Calculated properties

formula	space group	system	functional	remark	result	experiment
orthorhombic caesium lead triiodide	Amm2	-	PBE0@PBE	-	computed band gap Eg 2.59 eV	-
hexagonal In₂GaAlO₆	P-6m2	(0001) plane strained biaxially by -2.25%	GGA-PBE	-	average electron effective mass 0.23 m_0	-
monoclinic CeBrCl₂	Pm	-	PET-OMat-S (machine-learned potential)	-	lowest optical phonon frequency at Γ (imaginary shown as negative) 70.32 cm⁻¹	-
rhombohedral CdFeC₂O₆	R-3	-	GGA-PBEsol	-	density 4.608 g/cm3; average distance from each atom to its closest neighbor 1.475 Å; lattice constant a 4.805 Å	-
rhombohedral Ti₂SiN	R-3m	-	GGA-PBE	-	E_f -1.12 eV atom⁻¹	-
cubic Ti₃AlN	Pm-3m	uniaxial strain ε = +2% along [110]	LDA	-	mean atomic volume 13.4 Å^3/atom	-
monoclinic GaAl₂P₂As	Cm	(001) plane strained biaxially by +1%	HSE06@PBE	-	computed band gap Eg 2.19 eV	-
cubic PbRuO₃	Pm-3m	-	r²SCAN	-	bulk elastic modulus 187 GPa	PbRuO3 (orthorhombic perovskite Pbnm, Pnma): bulk modulus 189.8 GPa (powder, 300 K, synchrotron XRD in diamond anvil cell)
cubic magnesium fluorozirconate	-	-	GGA-PBE	without LO-TO splitting	maximum zone-center phonon frequency (no LO-TO splitting) 634 cm⁻¹	-
tetragonal zirconium orthogermanate	P-4m2	-	HSE	-	computed minimum direct energy gap 2.412 eV	-
tetragonal Ca₂ScVO₆	I4/m	(001) plane strained biaxially by +2%	HSE	-	computed band gap Eg 2.83 eV	-
L10 iron platinum	P4/mmm	(001) plane strained biaxially by +0.5%	GGA-PBE	-	density of states within about 0.2 eV of the Fermi energy 0.683 states/eV per atom; mean carrier speed at the Fermi energy 4.942 10⁵ m/s; spin polarisation of the electronic states near the Fermi level -42.77 %; largest local magnetic moment (spin contribution) 2.936 μB; E_strain 0.664 meV atom⁻¹; mean in-plane stress σ∥ (positive = tensile) 1.329 GPa	FePt (P4/mmm): ordered moment 2.8 μB (for Fe, by neutron diffraction, on a bulk sample)
InAuSb2	R3m	-	PET-OMat-S (machine-learned potential)	-	E_f 0.02 eV atom⁻¹	-
indium monophosphide	-	-	PET-OMat-S (machine-learned potential)	-	E_f -0.23 eV atom⁻¹	formation enthalpy -88.7 kJ/mol (298 K)
tetragonal Sr₂HfRuO₆	P4/mcc	(001) plane strained biaxially by -1.2%	GGA-PBE	-	mean in-plane stress σ∥ (positive = tensile) -3.906 GPa	-
monoclinic PtCo₃Ge₂Si₂	Pm	-	LDA	doubtful: it includes the strain energy of another functional's geometry	E_f -0.51 eV atom⁻¹	-